Calculated properties

Q: What does PBE give for cristobalite-type BAsO4 [I-4] (+1% uniaxial strain along [110])?
A: The volume is 12.1 Å³ per atom.
As measured, unstrained BAsO4 (I-4) has a volume of 11.26 Å³/atom (diffraction).

Q: What does MACE-MPA-0 (machine-learned potential) give for Hf2 O8 V1 W1 [C2/m]?
A: The volume is 12.3 Å³ per atom.

Task: estimate the PET-MAD-S 1.6 (machine-learned potential) result for Mo3 N4 Nb1 [P-6m2] (P-6m2 order with 12% unlike pairs).
Answer: formation energy -0.67 eV per atom

Q: What does PET-OMAD-S (machine-learned potential) give for ordered Sn$_{0.125}$Si$_{0.875}$C [Pm] (-1.5% biaxial strain in the (001) plane)?
A: The energy relative to the unstrained cell is 8.092 meV/atom and the mean in-plane stress, positive in tension is -8.080 GPa.